Simulation summary

fluorite-type PtSn2 (Fm-3m) by PET-OMat-S (machine-learned potential) (remark: without LO-TO splitting) -> top zone-centre optical mode 129 cm-1
Hg3Cd3SeTe5 (P3m1) by Stillinger-Weber (force field) (remark: without LO-TO splitting) -> top zone-centre optical mode 233 cm-1
YTiO3 (Pm-3m) by r2SCAN -> enthalpy of formation -3.29 eV/atom
ordered ZnS0.25Se0.75 (P4/mmm) by PET-OMat-S (machine-learned potential) -> V/N 18.8 Å^3/atom
K3SbTe4 (R3c), -2.4% uniaxial strain along [11-20] by PBE -> directional harmonic mean hole mass ⟨1/mh*⟩⁻¹ 0.932 m₀, ΔE vs. the undeformed cell 0.277 meV per atom, tension-positive uniaxial stress -0.082 GPa
Ag2GaAlS4 (Aem2) by SevenNet-l3i5+D3(BJ) (machine-learned potential) -> bulk elastic modulus 67 GPa
Ba2ZrTiO6 (P4/mmm) by PET-OMat-S+D3(BJ) (machine-learned potential) -> V/N 13.9 Å^3/atom
Cr3Ge (Pm-3m), -2.25% biaxial strain in the (111) plane by PBE -> Fermi velocity averaged over the Fermi surface 2.347 10⁵ m/s, ΔE vs. the undeformed cell 11.67 meV per atom, average in-plane normal stress (+ tensile, − compressive) -6.973 GPa
Hf4CN3 (Pm-3m) by MACE-MPA-0 (machine-learned potential) -> polycrystalline longitudinal sound velocity 6.285 km s⁻¹, transverse elastic wave velocity in the polycrystal 3.594 km s⁻¹, Debye temperature (elastic) 523.2 K
low cristobalite (silicon dioxide), -1.5% uniaxial strain along [001], other dimensions held by PBE (remark: without LO-TO splitting) -> top zone-centre optical mode 1167 cm-1 [experimental value: unstrained SiO2 (P41212): highest zone-centre phonon 1196 cm⁻¹ (powder, infrared spectroscopy)]
CuTi4AlSe8 (F-43m) by PET-OMat-S (machine-learned potential) -> enthalpy of formation -0.99 eV/atom
tetragonal zirconium dioxide by SCAN -> theoretical Eg (direct) 4.784 eV [experimental value: ZrO2 (tetragonal, P42/nmc): smallest direct gap 5.87 eV (film, nanostructure, 5 nm layers in Al2O3 nanolaminate, Al2O3 absorption subtracted, optical transmission and reflection)]